Computed values

Task: estimate the revPBE result for a neutral Si vacancy (site 8 of 8) in Sn3Si4 [Cm] (42-atom cell).
Answer: DOS near EF (about ±0.4 eV) 0.180 states/eV per atom

Q: What does HSE06@PBE give for the (010) surface of SnGeN2 [Ima2] (3.8 Å film)?
A: The computed smallest valence-to-conduction band gap at the same k-point is 1.972 eV.

Task: estimate the MACE-MPA-0 (machine-learned potential) result for PtHfSi2 [Pmc21] (remark: doubtful: it relaxed to a cell whose proportions differ from the given one's by over 8%; without LO-TO splitting).
Answer: top zone-centre optical mode 303 cm^-1

Task: estimate the RPBE+D3 result for a sheet of MgSn3O4 [Amm2] (1 layer).
Answer: computed electronic band gap 2.67 eV

Task: estimate the PBE result for Al4AsP3 [Pm].
Answer: volumetric mass density 2.574 g cm⁻³, average nearest-neighbour interatomic distance 2.357 Å, cell length a 6.807 Å, unit-cell parameter b 3.931 Å, c-axis length 7.024 Å and lattice angle β of the conventional cell 108.8 deg

Q: What does PBEsol give for MgCuO2 [Amm2]?
A: The volumetric mass density is 4.624 g cm⁻³, the average nearest-neighbour interatomic distance is 1.989 Å, the cell length a is 4.073 Å, the unit-cell parameter b is 3.375 Å, the c-axis length is 6.262 Å and the avg. distance from Cu to its 4 NNs is 2.022 Å.

Q: What does PET-OMat-S (machine-learned potential) give for a Fe dopant on a W site in NbMoW2S8 [P-6m2] (1 in every 6 substituted) (remark: doubtful: it includes the strain energy of another functional's geometry)?
A: The substitutional energy is 2.38 eV.

Task: estimate the r²SCAN+rVV10 result for the (010) facet of CoLiF4 [P21/c] (7.2 Å thick film) (remark: not the ground state).
Answer: net spin moment 0.56 Bohr magnetons per atom

Q: What does WC give for the (010) facet of InScN2 [C2/m] (6.4 Å thick film)?
A: The E_vac − E_VBM is 4.14 eV.

Task: estimate the r2SCAN result for a neutral Cu vacancy (7-fold site) in Cu3Se2 [Cm] (periodic cell with 30 atoms) (remark: doubtful).
Answer: DOS near EF (about ±0.4 eV) 0.614 states/eV per atom

Q: What does PBEsol give for the (111) facet of L12 NiFe3 (6.2 Å thick film)?
A: The DOS near EF (about ±0.2 eV) is 1.317 states/eV per atom, the spin polarization near EF is -63.25 % and the maximum local spin moment is 2.756 μ_B.

Q: What does HSE06@PBE give for HfSnSe4 [C2/m]?
A: The computed electronic band gap is 0.97 eV.

Q: What does PBE give for the (110) facet of CdO (cadmium(II) oxide) [Fm-3m] (6.8 Å thick film)?
A: The work function is 5.01 eV.

Q: What does PBEsol give for the (100) facet of NbTaN2 [Imm2] (7.3 Å thick film)?
A: The DOS near EF (about ±0.2 eV) is 0.526 states/eV per atom.

Task: estimate the r2SCAN result for the (11-20) facet of BiAl3AsSb [P3m1] (4.3 Å thick film).
Answer: E_vac − E_VBM 5.35 eV

Q: What does r²SCAN+D3(BJ)-ATM give for AlHf [P-6m2]?
A: The heat of formation is -0.20 eV per atom.
Experiment gives AlHf (Cmcm) a formation enthalpy of -79.79 kJ/mol, or -0.4135 eV/atom (direct synthesis calorimetry).